We ran r2SCAN meta-GGA on YAg₈Al₄ (I4/mmm) and found that its Drude plasma frequency is 4.65 eV, its Fermi velocity vF (rms) is 6.73 ×10⁵ m/s, its ρλ is 16.3 ×10⁻¹⁶ Ω m², its minimum plasma frequency is 4.56 eV, its largest principal plasma frequency is 4.82 eV and its ρλ product along the best axis is 15.0 ×10⁻¹⁶ Ω m².
We ran r2SCAN meta-GGA on TlCu₂S₂ (I4/mmm) and found that its average net Bader charge per Tl atom is 0.65 e, its average net Bader charge per Cu atom is 0.54 e and its average net Bader charge per S atom is -0.87 e.
When Fe₄RuAl₅ (P4/mmm) is calculated with r2SCAN meta-GGA, the net magnetic moment μ is 0.00 μB/atom.
When BaHfH6 (P2/c) is calculated with HSE06 hybrid DFT, the calculated min. direct gap is 3.78 eV, the calculated band gap with SOC is 3.60 eV and the calculated smallest same-k valence-to-conduction gap with SOC is 3.77 eV.
In experiments on Tl4CrI6 (Cccm), the volume is 35.57 Å³/atom (diffraction). When Tl4CrI6 (P4/mnc) is calculated with r2SCAN+U+rVV10, the V/N is 36.0 Å³/atom.
We ran r2SCAN meta-GGA on Sr6Rh5O15 (R32) and found that its single-crystal elastic constant C11 is 149 GPa, its single-crystal elastic constant C12 is 59.5 GPa, its single-crystal elastic constant C13 is 64.2 GPa, its single-crystal elastic constant C33 is 230 GPa, its single-crystal elastic constant C44 is 38.5 GPa and its single-crystal elastic constant C14 is -2.2 GPa.
We ran r2SCAN meta-GGA on HfPtAg (P4/nmm) and found that its single-crystal elastic constant C11 is 208 GPa, its single-crystal elastic constant C12 is 150 GPa, its single-crystal elastic constant C13 is 98.0 GPa, its single-crystal elastic constant C33 is 268 GPa, its single-crystal elastic constant C44 is 61.2 GPa and its single-crystal elastic constant C66 is 120 GPa.
We ran r2SCAN meta-GGA on Sr₂NiCuAl₄ (Amm2) and found that its average Bader volume of Sr is 20.6 Å^3, its average Bader volume of Ni is 28.7 Å^3, its average Bader volume of Cu is 27.1 Å^3 and its average Bader volume of Al is 18.3 Å^3.
We ran r2SCAN meta-GGA on Nb₃In (Pm3̄n) and found that its electronic DOS at the Fermi energy is 1.62 per eV per atom.
When Ag₂Ta₂O₇ (Fd3̄m) is calculated with r2SCAN meta-GGA, the reflectivity for light of wavelength 450 nm is 12 %, the reflectivity for light of wavelength 550 nm is 9 %, the reflectivity for light of wavelength 633 nm is 8 % and the reflectivity for light of wavelength 650 nm is 13 %.
We ran r2SCAN meta-GGA on Ba₃Pt₄Zn₇ (C2/m) and found that its average net Bader charge per Ba atom is 1.26 e, its average net Bader charge per Pt atom is -1.26 e and its average net Bader charge per Zn atom is 0.18 e.
We ran r2SCAN meta-GGA on YbGaAl (P6₃/mmc) and found that its absorption cross section per particle volume (C_abs/V) for a small sphere immersed in water, 400 to 700 nm is 16 μm²/μm³ and its absorption cross section per particle volume (C_abs/V) for a small sphere immersed in water, 700 to 1350 nm is 7.1 μm²/μm³.
When Cs₃NaMo₂S₈ (P3̄m1) is calculated with r2SCAN+rVV10, the calculated band gap Eg is 1.89 eV.
When La3Zn2Sn (P-3m1) is calculated with r2SCAN meta-GGA, the 5d-projected local density of states at the Fermi level per eV per lanthanum atom is 1.23, the 4f-projected local density of states at the Fermi level per eV per lanthanum atom is 0.12, the 3d-projected local density of states at the Fermi level per eV per zinc atom is 0.012, the 5s-projected local density of states at the Fermi level per eV per tin atom is 0.045 and the 5p-projected local density of states at the Fermi level per eV per tin atom is 0.22.
When Ta₃Rh₄In (Pmma) is calculated with r2SCAN meta-GGA, the 5d-projected local density of states at the Fermi level per eV per tantalum atom is 0.92, the 4d-projected local density of states at the Fermi level per eV per rhodium atom is 0.39, the 5s-projected local density of states at the Fermi level per eV per indium atom is 0.015 and the 5p-projected local density of states at the Fermi level per eV per indium atom is 0.20.
We ran HSE06 hybrid DFT on CaAgSb (P6₃/mmc) and found that its calculated band gap Eg is 0.17 eV.